DFT results

| formula | space group | theory | remark | result | lab value |
|---|---|---|---|---|---|
| YbBi2 | Cmcm | r²SCAN+rVV10 | metallic, and in good metals electrons carry most of the heat | bulk over shear modulus 2.32; longitudinal sound speed 2.63 km/s; transverse sound speed 1.37 km/s; mean sound speed 1.54 km/s; Debye temperature 148 K; minimum lattice thermal conductivity 0.31 W/(m K) | Debye temperature 148 K (calorimetric, T^3 term of low-temperature heat capacity) |
| Ga1 Sb2 Zn1 | I-42d | r²SCAN+rVV10 | - | electrons per atom (filled shells, Zn 3d) 10; band centre from the Fermi level (filled shells, Zn 3d) -6.93 eV; electrons per atom (filled shells, Ga 4s) 1.2; band centre from the Fermi level (filled shells, Ga 4s) -6.61 eV; electrons per atom (filled shells, Ga 4p) 2.0; electrons per atom (filled shells, Sb 5s) 1.6 | - |
| Mn1 Ni1 Si1 | P-62m | DFT-r2SCAN | - | formation energy -0.52 eV per atom | - |
| Al3 Fe4 Mn1 | P4/mmm | DFT-r2SCAN | - | volume 12.8 Å³ per atom | - |